| crystal | space group | system | method | remark | result | expt. |
|---|---|---|---|---|---|---|
| LaPdGaN | P4/nmm | - | PET-OMAD-S (machine-learned potential) | - | softest optical mode frequency at q = 0 (negative if unstable) 50.82 cm-1 | - |
| KRbNa2ZrTe4 | P2 | - | DFT-PBEsol | - | me* 1.11 mₑ | - |
| TiMnSn2O8 | Immm | - | MS-B86bl | - | harmonic average of the effective mass of holes over crystal directions 1.592 mₑ; largest on-site spin moment 2.775 Bohr magnetons | - |
| Fr2RbBiH3F3 | Fmm2 | - | DFT-PBEsol | - | atomic volume 23.3 Å³ per atom | - |
| LaCuO2 | P63/mmc | - | SevenNet-0 (machine-learned potential) | - | shear modulus (VRH average) 23.76 GPa; aggregate Young's modulus Y (VRH) 65.89 GPa; elastic stiffness c11 139.3 GPa; elastic stiffness c12 67.41 GPa; elastic stiffness c13 71.18 GPa; elastic stiffness c33 182.2 GPa | - |
| CsMgAgTe2 | Cmme | - | DFT-r2SCAN | - | me* 0.37 mₑ | - |
| HfNb2AlC4 | Pmmm | - | r2SCAN-L | - | near-Fermi-level density of states (DOS, window half-width ≈ 0.2 eV) 0.235 states/eV per atom | - |
| InBiSe4 | P2/c | - | MACE-MPA-0 (machine-learned potential) | - | atomic volume 31.8 Å³ per atom | - |
| Ba2Ag3Ga | Pmm2 | - | MACE-MPA-0 (machine-learned potential) | - | bulk modulus B0 28 GPa | - |
| Li2SnF6 | P-31m | - | DFT-r2SCAN | - | atomic volume 10.6 Å³ per atom | - |
| ScIr3B2 | P6/mmm | - | WC | - | near-Fermi-level density of states (DOS, window half-width ≈ 0.4 eV) 0.441 states/eV per atom | - |
| SrNiAuCd | R3m | +4.5% isotropic strain within the (11-20) plane | DFT-PBEsol | without LO-TO splitting | ω_max(Γ) 205 cm-1 | - |
| ScAl3N4 | P3m1 | -1% biaxial strain in the (0001) plane | DD-r2SCANH | - | calculated Eg (direct) 4.737 eV | - |
| Li3Tl | Fm-3m | -0.5% isotropic strain within the (111) plane | MS1 | - | calculated energy band gap 0.00 eV | - |
| InAl2P2As | P3m1 | +3% isotropic strain within the (10-10) plane | TASK | - | calculated energy band gap 1.37 eV | - |
| GaInS2 | R3m | - | DFT-PBEsol | doubtful: it relaxed to a cell whose proportions differ from the given one's by over 8% | atomic volume 19.9 Å³ per atom | - |
| CaSiAs2 | I-42d | - | PET-OMat-S (machine-learned potential) | - | atomic volume 24.7 Å³ per atom | - |
| Mg5ZnO6 | P-3m1 | at 10 GPa | PBEsol+D3 | - | atomic volume 8.8 Å³ per atom | - |
| Cd6S5Se | C2/m | - | DFT-HSE06 | - | calculated energy band gap 0.94 eV | - |
| V2SnPtS8 | P3m1 | - | rVV10 | without LO-TO splitting | ω_max(Γ) 362 cm-1 | - |
| CuAuSn | I4/mmm | +0.5% isotropic strain within the (001) plane | DFT-PBEsol | - | softest optical mode frequency at q = 0 (negative if unstable) 35.41 cm-1 | - |
| CuAu2InSb2 | P-4m2 | - | DFT-r2SCAN | - | near-Fermi-level density of states (DOS, window half-width ≈ 0.2 eV) 0.301 states/eV per atom; direction-averaged ωp 4.455 eV; Drude ħω_p (ab-plane component) 4.377 eV; ħω_p,c 4.606 eV; ρ × λ (directional average) 20.56 10⁻¹⁶ Ω m²; ab-plane ρ × λ 20.82 10⁻¹⁶ Ω m² | - |
| MgHF | I2_12_12_1 | - | DFT-r2SCAN | - | frequency of the highest optical mode at Γ in the computed cell 1835 cm-1 | - |
| TaMoPd10 | C2/m | - | PET-OMat-S (machine-learned potential) | without LO-TO splitting | ω_max(Γ) 218 cm-1 | - |
| Ti3NiN | Cmcm | - | DFT-PBEsol | - | near-Fermi-level density of states (DOS, window half-width ≈ 0.2 eV) 0.603 states/eV per atom; shear modulus (VRH average) 100.4 GPa; aggregate Young's modulus Y (VRH) 256.8 GPa; isotropic Poisson ratio (VRH) 0.279; polycrystalline longitudinal sound velocity 7.526 km s⁻¹; transverse elastic wave velocity in the polycrystal 4.166 km s⁻¹ | - |
| rock-salt CaTe | Fm-3m | - | DFT-r2SCAN | - | calculated energy band gap 1.96 eV | optical gap 4.1 eV |
| baddeleyite-type TaNO | - | - | B3PW91 | - | calculated energy band gap 3.43 eV | band gap 2.5 eV (approximate value) |
| KBaI3 | Cmcm | - | DFT-r2SCAN | - | me* 0.75 mₑ | - |
| BaMgAg | P-6m2 | - | revTPSS | - | near-Fermi-level density of states (DOS, window half-width ≈ 0.2 eV) 0.700 states/eV per atom; mean Fermi velocity ⟨vF⟩ 5.001 10⁵ m/s | - |
| Ba2ZnAu | P3m1 | - | DFT-r2SCAN | - | formation energy -0.34 eV atom⁻¹ | - |
| BaZnO2 | Cmcm | - | DFT-HSE06 | - | atomic volume 15.5 Å³ per atom | BaZnO2 (P3121): volume 17.00 Å³/atom (diffraction) |
| α-quartz SiO2 | P3_221 | +1.5% strain applied along the [0001] axis | DFT-PBEsol | - | calculated energy band gap 5.69 eV | unstrained SiO2 (quartz, P3121): band gap 9.0 eV (approximate) |